Within rev-vdW-DF2, MoSeTe3W in P3m1, no. 156 (under biaxial strain of -2.25% in the (0001) plane, other dimensions fixed) is found to have a strain energy Es of 14.15 meV atom⁻¹ and a half-trace of the in-plane stress tensor (compression negative) of -4.301 GPa. Within PET-OMat-S (machine-learned potential), Al2GaIn2P5 in Cm, no. 8 (-3% biaxial strain parallel to (010)) is found to have a cell volume per atom of 22 Å3/atom. Within PBEsol, cubic antiperovskite Ca3OSn (remark: without LO-TO splitting) is found to have a highest optical phonon frequency at Γ of 298 cm-1. GaInO3 in P6_3/mmc, no. 194 was studied in PBEsol, where its cell volume per atom equals 12 Å3/atom. Experiment gives it a volume of 11.42 Å³/atom (diffraction). Within PBEsol+SOC, BiHgMg in F-43m, no. 216 is found to have a formation energy of -0.1 eV per atom. Within MACE-MPA-0 (machine-learned potential), Al3InP4 in P-43m, no. 215 (P-42m ordering) is found to have a ΔE relative to the P-43m configuration of 0.000 meV atom⁻¹. Within LDA, GaAlAs2 in Cm (remark: doubtful: it includes the strain energy of another functional's geometry) is found to have a ΔE relative to the Cm configuration of -0.464 meV atom⁻¹. Bi2O2Se in I4/mmm was studied in HSE06@PBE, where its computed smallest direct gap equals 2.048 eV. Within LDA, CrMnSi2 in Pmn2_1, no. 31 (using the TiMnSi2 cell parameters) is found to have a computed band gap of 0.0 eV. Ge2LaRu2 in I4/mmm, no. 139 (-2% biaxial strain parallel to (110)) was studied in PBEsol, where its lowest optical-branch frequency at the BZ center (negative for an imaginary mode) equals 110.0 cm-1. Within AM05, NbCo in Pm-3m (+1% uniaxial strain along [111], other dimensions held) is found to have a magnetic moment of 0.0 μB/atom. WTiO4 in Cmmm (at 5 GPa) was studied in PBEsol, where its d_max from Ti to its first coordination shell equals 1.974 Å and its change in cell volume equals -1.854 %. Within MACE-MPA-0 (machine-learned potential), germanium dioxide in I4_1/amd, no. 141 is found to have an E − E_rutile of 51.33 meV atom⁻¹. GeNi2Pt2Si3 in Pm, no. 6 (uniaxially strained by +0.5% along [010]) was studied in r2SCAN, where its computed band gap equals 0.0 eV. tin monoxide in F-43m, no. 216 was studied in vdW-DF, where its cell volume per atom equals 22 Å3/atom. Experiment gives SnO (P4/nmm) a volume of 18.13 Å³/atom (296 K, diffraction). C2GeSi3 in P3m1, no. 156 (under an applied pressure of 0.5 GPa) was studied in GFN1-xTB (tight binding), where its electronic density of states near the Fermi level (within about 0.4 eV) equals 0.281 states/eV per atom. Within HSE06, AlGaIn2N6Sc2 in Cm, no. 8 is found to have a computed smallest direct gap of 2.777 eV. cubic barium stannate in Pm-3m, no. 221 (under biaxial strain of +2.4% in the (110) plane, other dimensions fixed) was studied in PBE, where its computed band gap equals 0.0 eV. As measured, unstrained BaSnO3 (cubic perovskite, Pm-3m) has a band gap of 2.99 eV (single crystal, 297 K, indirect, optical transmission). 3R-tantalum disulfide in R3m, no. 160 (under an applied pressure of 0.5 GPa) was studied in r2SCAN+D3(BJ), where its electronic density of states near the Fermi level (within about 0.2 eV) equals 0.741 states/eV per atom and its mean Fermi speed equals 2.720 10⁵ m/s. Br3CsCu2 in Cmcm, no. 63 was studied in PBE+D3(BJ), where its directional harmonic mean hole mass ⟨1/mh*⟩⁻¹ equals 1.937 m0. rock-salt indium nitride (using the HfN cell parameters) was studied in PET-MAD-S 1.6 (machine-learned potential), where its bulk elastic modulus equals 277 GPa. In experiments on InN (rock-salt, Fm-3m), the bulk modulus is 163 GPa (high-pressure phase, zero-pressure value, energy-dispersive XRD). Within PBE, Ba2HfTiO6 in Fm-3m (remark: doubtful: it includes the strain energy of another functional's geometry) is found to have a formation energy of -3.2 eV per atom. GaAsP2Te6 in R3 was studied in rVV10, where its single-crystal elastic constant C33 equals 28.38 GPa, its single-crystal elastic constant C44 equals 14.24 GPa and its Poisson's ratio νH in the Hill approximation equals 0.308. Within PET-OMat-S (machine-learned potential), Cl6HfZr in P-31m, no. 162 (remark: doubtful: it includes the strain energy of another functional's geometry) is found to have a formation energy of -1.9 eV per atom.